Calculated properties

Q: What does r²SCAN+D3(BJ) give for C8H8I4 (space group P2_1/c)?
A: The V/N is 15.3 Å³/atom.

Q: What does DFT-r2SCAN give for Sn3P4 (space group P-43m) ((111) biaxial strain, ε = -0.8%)?
A: The me* is 0.33 m_0.

Task: estimate the DFT-HSE06 result for Sc2Rh4ZnAl (space group R-3m).
Answer: density of states within about 0.2 eV of the Fermi energy 0.254 states/eV per atom

Task: estimate the vdW-DF-C09 result for 2H-CuAlO2 (space group P63/mmc) (+1.6% uniaxial strain along [11-20]).
Answer: V/N 10.1 Å³/atom
Experiment gives unstrained CuAlO2 (P63/mmc) a volume of 9.99 Å³/atom (diffraction).

Q: What does DFT-PBEsol give for Sr4CuAuSb2 (space group P4/mmm) (in the unit cell of Sr4CuAuBi2)?
A: The B0 is 35 GPa.

Q: What does PET-OMat-S+D3(BJ) (machine-learned potential) give for Au2N4TeSe (space group P-1) (P-1 ordering, 100% unlike pairs) (remark: doubtful: it relaxed to a cell whose proportions differ from the given one's by over 8%)?
A: The B0 is 8 GPa.

Task: estimate the DFT-r2SCAN result for TiAu2Zn (space group P4/mmm) (on the lattice of TiAu2Al).
Answer: net spin moment 0.28 μB per atom

Q: What does DFT-r2SCAN give for L12-ordered Au3Cu ((111) biaxial strain, ε = -2%) (remark: doubtful)?
A: The density of states within about 0.2 eV of the Fermi energy is 0.284 states/eV per atom, the ⟨vF⟩ is 9.364 10⁵ m/s and the strain-induced change in total energy is 6.833 meV/atom.

Task: estimate the DFT-r2SCAN result for Ti2NbCu12 (space group I4/m) (P = 10 GPa).
Answer: lattice constant a 5.620 Å, length of lattice vector c 11.25 Å, mass density 8.893 g/cm3, mean NN distance 2.473 Å, shortest Cu–neighbor distance in the first coordination shell 2.454 Å and first-shell Cu bond distance (max.) 2.655 Å

Q: What does DFT-PBEsol give for Mg2Sc6O (space group Fm-3m) (at 6 GPa)?
A: The V/N is 18.8 Å³/atom.

Q: What does DFT-r2SCAN give for LaO2 (space group C2/m)?
A: The minimum nearest-neighbour distance for La is 2.404 Å.

Task: estimate the DFT-PBEsol result for Mg6S4SeTe (space group Cm).
Answer: me* 0.23 m_0

Q: What does DFT-r2SCAN give for In3Ga2As3Sb2 (space group Imm2) (+3% axial strain in the [010] direction)?
A: The V/N is 29.1 Å³/atom.

Q: What does SOGGA11 give for Co2B (space group I4/mcm)?
A: The V/N is 9.1 Å³/atom.
In experiments on Co2B (I4/mcm), the volume is 8.85 Å³/atom (diffraction).

Q: What does BEEF-vdW give for BaCaMn4As4 (space group Pm)?
A: The net spin moment is 0.01 μB per atom.

Task: estimate the DFT-PBEsol result for NpRh2Ge2 (space group I4/mmm) (+4.5% axial strain in the [001] direction).
Answer: net spin moment 0.83 μB per atom

Q: What does DFT (LDA) give for PtTeO (space group P4/nmm) (in the unit cell of NiTeO)?
A: The density of states within about 0.4 eV of the Fermi energy is 0.524 states/eV per atom.

Q: What does MACE-MPA-0 (machine-learned potential) give for IrCo4Al2 (space group R3m)?
A: The lowest optical phonon frequency at Γ (imaginary shown as negative) is 55.36 cm^-1.

Q: What does DFT-HSE06 give for Al8PAs4Sb3 (space group R3m) (in the unit cell of Ga8PAs4Sb3)?
A: The calculated energy band gap is 1.08 eV.

Task: estimate the EAM (force field) result for CoCu3Pt4 (space group P4/mmm).
Answer: isotropic shear modulus μ (Hill approximation) 55.82 GPa, isotropic Young's modulus in the Voigt–Reuss–Hill (VRH) scheme 153.4 GPa, C11 296.1 GPa, C12 140.4 GPa, C13 183.5 GPa and C33 226.1 GPa

Task: estimate the DFT-HSE06 result for La2Cd6SiGe (space group Amm2).
Answer: V/N 23.8 Å³/atom

Task: estimate the DFT-PBEsol result for barium metaniobate (space group Pmma) ((010) biaxial strain, ε = +0.8%).
Answer: V/N 14.1 Å³/atom
In experiments on unstrained BaNb2O6 (P21/c), the volume is 13.86 Å³/atom (diffraction).

Task: estimate the optB86b-vdW result for BaIrPb (space group P4/nmm) (P = 4 GPa).
Answer: calculated energy band gap 0.00 eV

Q: What does LAK give for chromium monosulfide (space group P6_3/mmc) (remark: not the ground state; doubtful)?
A: The ⟨vF⟩ is 2.634 10⁵ m/s.